Formula	Symmetry	Case	Theory	Remark	Result	measured
intermetallic MgZrZn2	Fm-3m, no. 225	-	DFT (LDA)	-	density of states within about 0.2 eV of the Fermi level 0.327 states/eV per atom; mean Fermi velocity 5.353 10⁵ m/s	-
Ti3Ge2Si4	C222, no. 21	-	OFR2	-	density of states within about 0.2 eV of the Fermi level 0.422 states/eV per atom	-
intermetallic CaLa	P-6m2, no. 187	-	DFT-PBEsol	-	density of states within about 0.2 eV of the Fermi level 1.525 states/eV per atom; mean Fermi velocity 2.450 10⁵ m/s; Drude plasma energy (mean over directions) 2.975 eV; Drude plasma energy (in the basal plane) 2.666 eV; Drude plasma energy (along c) 3.513 eV; resistivity times mean free path, ρλ (mean over directions) 16.29 10⁻¹⁶ Ω m²	-
TiMo2TaSi4 (titanium molybdenum tantalum silicide)	Pmm2, no. 25	+1.5% uniaxial strain along [010]	HISS	-	density of states within about 0.2 eV of the Fermi level 0.285 states/eV per atom; energy relative to the unstrained cell 2.759 meV/atom; uniaxial stress, positive in tension 4.312 GPa	-
intermetallic Cr3MnAl2	P4mm, no. 99	-	rSCAN	-	density of states within about 0.2 eV of the Fermi level 0.616 states/eV per atom	-
intermetallic ZrAu	P4/mmm, no. 123	-	DFT-r2SCAN	-	density of states within about 0.2 eV of the Fermi level 1.063 states/eV per atom; mean Fermi velocity 5.258 10⁵ m/s; Drude plasma energy (mean over directions) 6.970 eV; Drude plasma energy (in the basal plane) 7.276 eV; Drude plasma energy (along c) 6.314 eV; resistivity times mean free path, ρλ (mean over directions) 6.274 10⁻¹⁶ Ω m²	-
intermetallic PdMn7	Fm-3m, no. 225	-2% biaxial strain in the (001) plane	DFT-r2SCAN	-	density of states within about 0.2 eV of the Fermi level 0.765 states/eV per atom; spin polarisation near the Fermi level -56.91 %; largest spin moment on one atom 3.854 μB	-
ZrTaSeTe3	P3m1, no. 156	+1% biaxial strain in the (0001) plane	HISS+SOC	-	density of states within about 0.2 eV of the Fermi level 0.398 states/eV per atom	-
SrCu3Si2	P6/mmm	-	revTPSS	-	density of states within about 0.2 eV of the Fermi level 0.373 states/eV per atom	-
Mg2Cu3S4Te	R3m	+1.5% uniaxial strain along [0001]	DFT-HSE06	-	density of states within about 0.2 eV of the Fermi level 0.492 states/eV per atom; energy relative to the unstrained cell 0.893 meV/atom; uniaxial stress, positive in tension 1.105 GPa	-
intermetallic LuAgSn	P63mc, no. 186	-	BLYP	-	density of states within about 0.2 eV of the Fermi level 0.158 states/eV per atom	-
Ir7Cu	Fm-3m	-	DFT-PBEsol	doubtful	density of states within about 0.2 eV of the Fermi level 1.335 states/eV per atom	-
V2MoAu	P4/mmm	-	DFT-r2SCAN	-	density of states within about 0.2 eV of the Fermi level 1.072 states/eV per atom; mean Fermi velocity 2.733 10⁵ m/s	-
intermetallic FeMn4	I4/m, no. 87	-	optB88-vdW	not the ground state; doubtful	density of states within about 0.2 eV of the Fermi level 1.626 states/eV per atom	-
intermetallic Co3TlAl2	P4/mmm, no. 123	-	DFT-r2SCAN	-	density of states within about 0.2 eV of the Fermi level 0.466 states/eV per atom	-
VHf2S2Se4	C2, no. 5	-	rVV10	-	density of states within about 0.2 eV of the Fermi level 0.459 states/eV per atom; spin polarisation near the Fermi level 85.71 %; largest spin moment on one atom 1.249 μB	-
1T-TiS2	-	+1% uniaxial strain along [11-20]	DFT (LDA)	-	density of states within about 0.2 eV of the Fermi level 0.231 states/eV per atom; mean Fermi velocity 3.739 10⁵ m/s; energy relative to the unstrained cell 0.745 meV/atom; uniaxial stress, positive in tension 1.448 GPa	-
Pd8Te (palladium telluride)	I4/mmm, no. 139	-1% uniaxial strain along [001]	r2SCAN+SOC	-	density of states within about 0.2 eV of the Fermi level 0.964 states/eV per atom	-
intermetallic Zn2ScPd2	C2/m, no. 12	-	DFT-PBEsol	-	density of states within about 0.2 eV of the Fermi level 0.407 states/eV per atom; Drude plasma energy (mean over directions) 4.474 eV; resistivity times mean free path, ρλ (mean over directions) 14.52 10⁻¹⁶ Ω m²	-
TiRu3	Pm-3m	on the lattice of TiCo3	MS-PBEl	-	density of states within about 0.2 eV of the Fermi level 0.869 states/eV per atom; mean Fermi velocity 5.593 10⁵ m/s	-
intermetallic V2NbFe	Fm-3m, no. 225	-	r2SCAN+SOC	-	density of states within about 0.2 eV of the Fermi level 0.684 states/eV per atom	-
FeB (iron boride)	Cmcm, no. 63	+2.25% shear strain between [100] and [001]	DFT-r2SCAN	-	density of states within about 0.2 eV of the Fermi level 0.470 states/eV per atom; mean Fermi velocity 3.865 10⁵ m/s; spin polarisation near the Fermi level -48.57 %; largest spin moment on one atom 2.046 μB; energy relative to the unstrained cell 2.699 meV/atom; shear stress 4.724 GPa	unstrained FeB (Pnma): ordered moment = 1.1 μB (for Fe, 4 K, magnetisation)
Ti4AuZnC2 (titanium gold zinc carbide)	P-6m2, no. 187	-	DFT-r2SCAN	doubtful: the average over energy may be far from the value at the Fermi level itself, and can even change the other way	density of states within about 0.2 eV of the Fermi level 0.623 states/eV per atom	-
intermetallic Sc2IrSn	P4/mmm, no. 123	-	DFT (LDA)	-	density of states within about 0.2 eV of the Fermi level 0.578 states/eV per atom	-